Calculated properties

Crystal  Space group  System  Method  Cell volume per atom [A^3/atom]  experimental value
ZrSe2Br2  C2/m  -  HSE06+D3  28.4  -
trigonal S₄Se₂Zr₃  P31m  -  r2SCAN+D3(BJ)  23.7  -
tetragonal In₄P₅Y  I-4m2  -  PET-OMat-S (machine-learned potential)  27.4  -
In2Ga2PSb3  P3m1  +1.6% uniaxial strain along [0001]  DFT-r2SCAN  30.1  -
cubic AlCo₂Mn  Fm-3m  -  r2SCAN-L  11.4  -
cubic IrMgMnZr  F-43m  -  DFT-HSE06  17.1  -
orthorhombic LuN₂OTa  Pmc2₁  -  DFT-PBEsol  12.2  -
monoclinic ordered CdSnP₀.₅As₁.₅  C2  -  r2SCANh  27.3  -
rhombohedral AuIrSe₂  R-3m  -  DFT-r2SCAN  22.3  -
monoclinic ordered In₀.₅Ga₀.₂₅Al₀.₂₅P  Cm  -  DFT-PBEsol  22.7  -
EuGe2-type barium disilicide  -  -  vdW-DF-C09  25.1  volume 25.20 Å³/atom (diffraction)
tetragonal CaNRh  P4₂/mmc  -  DFT-PBEsol  15.6  -